Crystal	Symmetry	System	Functional	Remark	Result	measured
InAg<sub>7</sub>S<sub>4</sub>	C2/m	-	DFT (PBEsol)	-	mean distance between the sulfur site and the 4 closest atoms 2.422 angstrom	-
Mg<sub>2</sub>CuZnO<sub>4</sub>	P4/mmm	in the unit cell of Mg<sub>2</sub>CdZnO<sub>4</sub>	DFT (PBEsol)	-	magnetic moment per atom 0.00 μB per atom	-
MgGeN<sub>2</sub>	P3m1	-	RPBE	-	min. optical phonon freq. at Γ (imag. as negative) 156.7 cm-1	-
HfZrBi<sub>2</sub>Br<sub>2</sub>	-	freestanding sheet	DFT (PBE)	-	theoretical bandgap 0.00 eV	-
1T-IrTe<sub>2</sub>	-	-0.75% (11-20) biaxial strain	r²SCAN+D3(BJ)	-	mean atomic volume 24.0 A^3/atom	unstrained IrTe2 (C2): volume 23.77 Å³/atom (100 K, diffraction)
BaSrTi<sub>2</sub>O<sub>6</sub>	Fm-3m	+2.4% (110) biaxial strain	PBE+U	-	E(ε) − E(0) 14.54 meV atom⁻¹; avg. in-plane stress (+ = tension) 7.393 GPa	-
ordered Cd<sub>0.5</sub>Zn<sub>0.5</sub>Se	P3m1	in the unit cell of CdZnS<sub>2</sub>	Stillinger-Weber (force field)	-	bulk modulus B<sub>0</sub> 92 GPa	-
Mg2HfTiO6	Fm-3m	-	DFT (PBE)	doubtful	harmonic average of the effective mass of holes over crystal directions 1.521 m_e	-